PBE+U predicts that LiCr2Te2O10 (C2/m) has a magnetization M of 0.33 μB/atom.
LDA+U gives HfGeSi₂O₈ (I4̄m2) a hole effective mass (harmonic mean over directions) of 1.889 m₀.
MACE-MPA-0 (machine-learned potential) predicts that RbCaInP₂ (P4̄m2) (-1.2% biaxial strain in the (001) plane) (remark: without LO-TO splitting) has a maximum zone-center phonon frequency (no LO-TO splitting) of 277 cm^-1.
PET-OMat-S (machine-learned potential) predicts that In₂BSb₃ (Imm2) has a formation enthalpy of 0.18 eV/atom.
PET-MAD-S 1.6 (machine-learned potential) predicts that rutile-type ZrO₂ (+3.6% biaxial strain in the (001) plane, other dimensions held) has a lowest q = 0 optical phonon frequency ν_opt (minus sign if imaginary) of 113.5 cm^-1.
PBEsol predicts that Ga₂AlSb₃ (I4̄m2) (-3% biaxial strain in the (001) plane) has a calculated VBM–CBM gap of 0.48 eV.
PBE predicts that CuPt-ordered In₀.₅Ga₀.₅Sb (R3m) (at 2 GPa) has a lowest q = 0 optical phonon frequency ν_opt (minus sign if imaginary) of 34.36 cm^-1.
PBE gives matlockite-type BaFI (P4/nmm) (-1.5% uniaxial strain along [110]) an average strain perpendicular to the loading direction of 1.449 %.
PBEsol predicts that Cr3GaO (Pm-3m) (at 10 GPa) has a calculated VBM–CBM gap of 0.00 eV.
r2SCAN+rVV10 predicts that RuIr (P3m1) (remark: doubtful: it includes the strain energy of another functional's geometry) has a formation enthalpy of -0.02 eV/atom.
PBE gives YScAlN₃ (Cmmm) (remark: doubtful: the gap is so narrow that the bands may be inverted) an electron effective mass m* of 0.18 m₀.
PBE gives HfSnO₄ (Cmmm) (+1% uniaxial strain along [100]) a total (electronic + ionic) dielectric constant of 18.2.
In the lab, unstrained SrTiO3 (cubic perovskite, Pm-3m) shows a highest zone-centre phonon of 546.1 cm⁻¹ (single crystal, 300 K, FTIR reflectivity). PBE+D2 gives cubic SrTiO3 (Pm-3m) (+2% biaxial strain in the (111) plane) (remark: without LO-TO splitting) a maximum zone-center phonon frequency (no LO-TO splitting) of 513 cm^-1.
LDA gives TiAl3-type NbGa₃ a D(E) averaged from about 0.2 eV below to about 0.2 eV above E_F of 0.153 states/eV per atom and a mean magnitude of the group velocity on the Fermi surface of 3.621 10⁵ m/s.
SevenNet-0 (machine-learned potential) gives PbGeSe4 (Cmmm) a cell volume per atom of 28.8 Å3/atom.
PBEsol predicts that K₄ZnP₂ (R3̄m) (+4.5% biaxial strain in the (0001) plane, other dimensions held) (remark: doubtful) has a ⟨ε_∞⟩ of 4.815.